{"formula": "zinc-blende AlP", "sg": "F-43m", "case": "Cu_i defect, 1E20 defects/cc, defect charge +1, free-carrier scattering off", "xc": "HSE06 (partly with r2SCAN force constants) + T-matrix and Boltzmann transport", "remark": "the same calculation in r2SCAN missed its lab check on dopants that give free carriers; the defect's scattering is probably a little low", "avg. phonon-defect scattering rate (ΔIFC only, f = 1 THz) [ns⁻¹]": 0.0067, "avg. phonon-defect scattering rate (ΔIFC only, f = 1.5 THz) [ns⁻¹]": 0.049, "avg. phonon-defect scattering rate (ΔIFC only, f = 2 THz) [ns⁻¹]": 0.24, "avg. phonon-defect scattering rate (ΔIFC only, f = 3 THz) [ns⁻¹]": 5.0, "avg. phonon-defect scattering rate (ΔIFC only, f = 4 THz) [ns⁻¹]": 26, "avg. phonon-defect scattering rate (ΔIFC only, f = 6 THz) [ns⁻¹]": 47}
{"formula": "aqueous cleavage of the Si-Cl bond of Si(OSiH3)2(OH)-Cl (a cluster model of SiO2 with leftover Cl) by F⁻", "case": "plus 3 explicit H2O, etchant conc. 1 M, proceeding associatively", "xc": "r2SCAN-D4/SMD//B3LYP-D4", "remark": "this method missed its lab check; the change with temperature is unreliable", "log10 of the reaction rate per bond in 1/s from the Eyring equation at 80 °C with 1 M etchant": 7.9}
{"formula": "the reaction MoOCl4* → MoOCl3* + Cl* on Mo(110) precovered with 23.2 B per nm²", "case": "1.12 nm² cell", "xc": "RPBE//rev-vdW-DF2", "remark": "it binds differently on the clean surface; the clean surface's value is doubtful", "ΔETS relative to the clean surface (gas-phase reference for both) [eV]": 3.57}
{"formula": "titanium adatom on a free-standing trigonal-prismatic (2H) MoSe2 monolayer", "xc": "dielectric-dependent range-separated hybrid r2SCAN", "remark": "such values missed their lab check", "trap level Et − Ev (+2/+1) [eV]": 0.44, "trap depth Ec − Et (+2/+1) [eV]": 1.99, "vacuum-referenced (+2/+1) charge transition level [eV]": -5.54, "trap level Et − Ev (+1/0) [eV]": 0.55, "donor ionization energy (+1/0) [eV]": 1.89, "vacuum-referenced (+1/0) charge transition level [eV]": -5.44}
{"formula": "ZnO", "case": "Li_Zn defect, lowest-energy configuration for each charge state", "xc": "DD-r2SCAN", "remark": "unreliable, as a carrier is only weakly bound; not checked against measurements", "formation energy sensitivity to equibiaxial tensile strain in the (001) plane for the defect with charge 0, ∂E_form/∂ε [meV/%]": 48, "lowest slope of formation energy vs. tensile strain among defect orientations, uniaxial stress along [100], charge 0 [meV/%]": 4, "dE_f/dε for uniaxial stress ∥ [100] (ε > 0 in tension, q = 0, max. over orientations) [meV/%]": 17}
{"formula": "bare (111)-oriented Cu2O surface", "case": "ordered monolayer of the amine C4H11N (R-NH2 → RNH2*, R = butyl), surface density 3.23 molecules per nm², 1 in each cell", "xc": "rev-vdW-DF2", "remark": "this kind of calculation missed its lab check; a non-stoichiometric surface may be more stable; includes a rearrangement of the surface", "molecular layer thickness, taken as the vertical distance from the uncoated surface's top atom to the layer's top atom, H not counted [Å]": 4.1}
{"formula": "low-density a-InGaZnO4 model with ρ = 5.24 g·cm⁻³", "case": "O atom (bonded to 1 Ga and 2 Zn at 1.83 to 2.04 Å), quenched sample no. 6, free of defects", "xc": "r2SCAN", "remark": "such values missed their lab check; a learned potential made the glass; the sign means little, as η is near 1", "¹⁷O NMR quadrupolar coupling parameter C_Q [MHz]": 4.44, "EFG asymmetry parameter η": 0.96}
{"formula": "the reaction PF3* → PF2* + F* on Al/Ni-terminated NiAl(110)", "xc": "harmonic transition-state theory on r2SCAN+rVV10//rev-vdW-DF2", "remark": "the same calculation in rev-vdW-DF2 missed its lab check on barriers", "decadic logarithm of the forward rate coefficient in s⁻¹ at 200 °C": 4.6, "decadic logarithm of the forward rate coefficient in s⁻¹ at 300 °C": 6.2, "decadic logarithm of the forward rate coefficient in s⁻¹ at 400 °C": 7.2, "lg(k_rev/s⁻¹) at 300 °C, site-normalised, unit coverages": 4.8, "base-10 logarithm of the reactive sticking coefficient at 300 °C": 0.0}
{"formula": "the gas-phase silylation SiHCl3 + SiHCl3 → SiHCl2SiCl3 + HCl", "xc": "PW6B95-D3(BJ)//ωB97X-D3(BJ)", "remark": "not checked against measurements", "H(products) − H(reactants) at 298 K [kJ mol⁻¹]": 95.4}
{"formula": "the bcc Mo(110) / D513 Ni2Al3(11-20) junction", "case": "listed from the bottom up, matched at 9:2 surface cells, strained by up to 1.9%, each crystal's close-packed rows turned from the last one's by 12°", "xc": "LAK + Landauer transport", "remark": "the same calculation in r2SCAN missed its lab check on sharp joins of pure metals; an idealized interface", "areal resistance [fΩ m²]": 2.28, "average electron reflection coefficient, incident from the bottom Mo [%]": 74.5, "average electron reflection probability on incidence from the upper Ni2Al3 [%]": 51.1, "conductance per area from the Landauer formula [×10¹⁵ S/m²]": 0.2757}
{"formula": "CH3 adsorbed on the Ir(111) surface with 1.9 preadsorbed EtCp ligands per nm²", "case": "slab area 1.61 × 10⁻¹⁴ cm² per cell", "xc": "rev-vdW-DF2", "remark": "this method missed its lab check on clean surfaces", "binding energy to the surface (negative if bound) [eV]": -2.12}
{"formula": "isolated neutral V–Tc atom pair", "case": "lowest state found, impact parameter b = 0, vs. Ecm", "xc": "scalar-relativistic CCSD(T)", "remark": "not checked against measurements", "minimum approach distance at an energy of 100 eV [Å]": 0.989, "minimum approach distance at an energy of 300 eV [Å]": 0.795, "minimum approach distance at an energy of 1000 eV [Å]": 0.588, "minimum approach distance at an energy of 3000 eV [Å]": 0.4063}
{"formula": "Si(100)-(2×1), with one H on each dimer atom", "case": "surface Si atom (bonded to 3 Si, and to Hf of the adsorbate; 0.2 Å above the adsorbate-free surface's top heavy atom) beside the adsorbed product of the step Si-H* + Hf(NEt2)4 → Si-Hf(NEt2)3* + HNEt2, coverage 0.85 per nm²", "xc": "r2SCAN ΔSCF on r2SCAN+rVV10 geometries", "remark": "its lab check passed, but had no case like this; the product may have lower forms", "EB(Si 2p3/2) (adsorbate-free surface E_vac = 0, calibrated to one experimental line) [eV]": 103.54, "silicon 2p3/2 core-electron binding energy shift (ΔCEBE) from the same level in the substrate [eV]": -0.31, "Si 2p3/2 initial-state shift vs. the substrate line [eV]": -0.34, "Si 2p3/2 XPS shift due to final-state effects, measured from the substrate's own peak [eV]": 0.03}
{"formula": "gas-phase dissociation AlH3(NEtMe2) → AlH3 + NEtMe2", "xc": "ωB97M-V//ωB97X-D3(BJ)", "remark": "not checked against measurements", "D_0 [eV]": 1.34}
{"formula": "tetragonal ZrO2", "case": "Ta_i defect", "xc": "HSE06", "remark": "this charge state isn't settled", "distance between Ta and its nearest neighbor O in the +5 charge state [Å]": 1.93, "distance between Ta and its nearest neighbor O in the +3 charge state [Å]": 2.14, "distance between Ta and its nearest neighbor O in the +1 charge state [Å]": 2.15}
{"formula": "gas-phase dissociation MoCl3(PMe3)2 → MoCl3(PMe3) + PMe3", "xc": "r2SCAN-D4//ωB97X-D3(BJ)", "remark": "not checked against measurements; a ground state's spin is unsure", "D_0 [eV]": 1.47}
{"formula": "WSi2", "sg": "I4/mmm", "case": "C11b structure, in biaxial tension in (001), equal strains in the plane, free along its normal", "xc": "r2SCAN", "remark": "past the first instability in r2SCAN", "ε⊥ at biaxial strain ε∥ = 14% [%]": -3.1, "ε⊥ at biaxial strain ε∥ = 16% [%]": -3.8, "ε⊥ at biaxial strain ε∥ = 18% [%]": -4.6}
{"formula": "Al2La", "sg": "Fd-3m", "case": "La_i defect, with one Al atom displaced off-site", "xc": "r2SCAN + dilute-defect thermodynamics", "remark": "not checked against measurements", "low-T effective defect formation energy, E_f^eff, for the on-stoichiometry crystal [eV]": 4.53}
{"formula": "NiAs-type CuSn", "xc": "r2SCAN", "remark": "not checked against measurements", "contribution of open sheets to the total Fermi surface area [%]": 62, "Sh,closed/SFS (area ratio, closed hole pockets to total Fermi surface) [%]": 20, "closed electron pocket share of the Fermi surface area [%]": 18}
{"formula": "the gas-phase dissociative electron attachment e⁻ + GaMe2F → GaMe2⁻ + F", "xc": "ωB97M-V//ωB97X-D3(BJ)", "remark": "not checked against measurements", "thermodynamic threshold (T = 0 K) [eV]": 4.83}
{"formula": "gas-phase ion-pair dissociation e⁻ + AuCl(C2H4) → Au(C2H4)⁺ + Cl⁻ + e⁻", "xc": "CCSD(T)//ωB97X-D3(BJ)", "remark": "not checked against measurements", "thermodynamic threshold (T = 0 K) [eV]": 7.74}
{"formula": "[Ni(C3H4N2)(H2O)5]²⁺ in aqueous solution", "case": "octahedral, triplet, ligand bound by 1 ring N, protonated at ring N; ligand, in any protonation state: imidazole", "xc": "B3LYP-D4/C-PCM with 12 explicit outer waters", "average Ni–N(ring) bond length [Å]": 2.049, "mean nickel–oxygen distance for inner-sphere water ligands [Å]": 2.113, "no. of H-bonds donated to outer H₂O": 9, "nHB accepted from outer-shell waters": 2}
{"formula": "Pt8Al21", "sg": "I41/a", "xc": "r2SCAN+rVV10//rev-vdW-DF2", "ΔHf [eV atom⁻¹]": -0.79, "lab value": "formation enthalpy = -2088 kJ/mol (quoted from the de Boer and Pretorius compilations)"}
{"formula": "ZrSe2 monolayer supported on a polar α-In2Se3-like Ga2Se3 monolayer", "case": "1×1 on 1×1 unit cells, mismatch taken up by the polar layer, its dipole directed away from ZrSe2, which is on the side with sixfold coordination", "xc": "optB86b-vdW", "remark": "not checked against measurements", "valence band maximum with respect to the top-surface vacuum level [eV]": -5.719, "CBM vs. vacuum (top surface) [eV]": -5.353}
{"formula": "the gas-phase dissociative ionization e⁻ + n-C3F7 → C3F6 + F⁺ + 2 e⁻", "case": "parent molecule: heptafluoropropyl radical", "xc": "ωB97M-V//ωB97X-D3(BJ)", "remark": "not checked against measurements", "thermodynamic threshold (T = 0 K) [eV]": 19.94}
{"formula": "aqueous half-reaction [Co(C3H4N2)(H2O)5]³⁺ + e⁻ ⇌ [Co(C3H4N2)(H2O)5]²⁺", "case": "ligand, in any protonation state: imidazole", "xc": "ωB97M-V/C-PCM//B3LYP-D4 with no outer waters and a literature proton hydration energy", "remark": "the same calculation in ωB97M-V/SMD missed its lab check; a ligand is largely a radical, so the oxidation state is only formal; a species may have a lower form", "standard half-cell reduction potential versus SHE [V]": 2.61}
{"formula": "clean Si0.75Ge0.25(001)-2×1", "case": "band of the Si-H stretch of SiH3 bonded to Si (one mode per cell) at the reacting site after the step SiH4(g) → SiH3* + H* (at the two atoms of one dimer (bare Si and bare Si)), computational cell 2.4 nm² in area", "xc": "PBEsol", "remark": "not checked against measurements; the product may have lower forms; rough, from few k-points", "in-plane IR intensity per cell (x + y) [km/mol]": 54}
{"formula": "InTaS2", "sg": "P-6m2", "case": "relaxed using the r2SCAN functional", "xc": "LAK + Boltzmann transport with a constant mean free path", "remark": "the same calculation in r2SCAN missed its lab check; so anisotropic that a polycrystal's value can lie far from the mean", "apparent carrier concentration from the magnitude of the mean Hall coefficient at 295 K [×10²² cm⁻³]": 1.58, "295 K Hall mobility per nm of MFP [cm² V⁻¹ s⁻¹]": 1.90}
{"formula": "α-cristobalite SiO2(101) surface with 4.9 single silanol groups per nm²", "case": "C atom (in C6H16NSi; bonded to 3 H and C; one of 2 alike) of the adsorbed product of the step O-H* + SiMe3(NEt2) → O-SiMe2(NEt2)* + CH4, surface concentration Γ = 0.61 nm⁻²", "xc": "r2SCAN on r2SCAN+rVV10 geometries", "remark": "the product may have lower forms", "C Bader charge (ground state) [e]": 0.00, "Bader charge on C in the core-hole state, including the charge of the hole [e]": -1.09, "number of electrons gained by the adsorbate on core-hole formation from Bader analysis, which overestimates the charge transfer": 0.06, "highest minus lowest initial-state C 1s core-level shift (CLS) among like atoms [eV]": 0.30}
{"formula": "N ingress at the Si-terminated (111) face of TiSi2 (C54)", "case": "axes a < b < c, the most weakly bound atom of an adsorbed layer of 4.4 N atoms/nm² (3 per cell), with the others left on the surface, from its most stable site on the surface to that up to 2.15 Å deep", "xc": "BEEF-vdW + harmonic transition-state theory on rescaled rev-vdW-DF2 geometries and vibrations", "remark": "not checked against measurements; the clean surface is partly reconstructed", "log₁₀[k(200 °C)/s⁻¹]": -3.4, "log₁₀[k(300 °C)/s⁻¹]": -0.6, "log₁₀[k(400 °C)/s⁻¹]": 1.4}
{"formula": "Os2Al3", "sg": "I4/mmm", "case": "randomly placed Os atoms on Al sites, 6.0 per 100 lattice sites, or 10% of the Al sites, begun with parallel moments", "xc": "PBEsol", "density of states at the Fermi level [states/(eV atom)]": 0.44}
{"formula": "gas-phase reaction SiEt4 → SiHEt3 + C2H4", "xc": "ωB97M(2)//PBE0-D3(BJ)", "remark": "not checked against measurements", "molar enthalpy of reaction, Δ_rH_m, at 298 K [kJ mol⁻¹]": 130.1}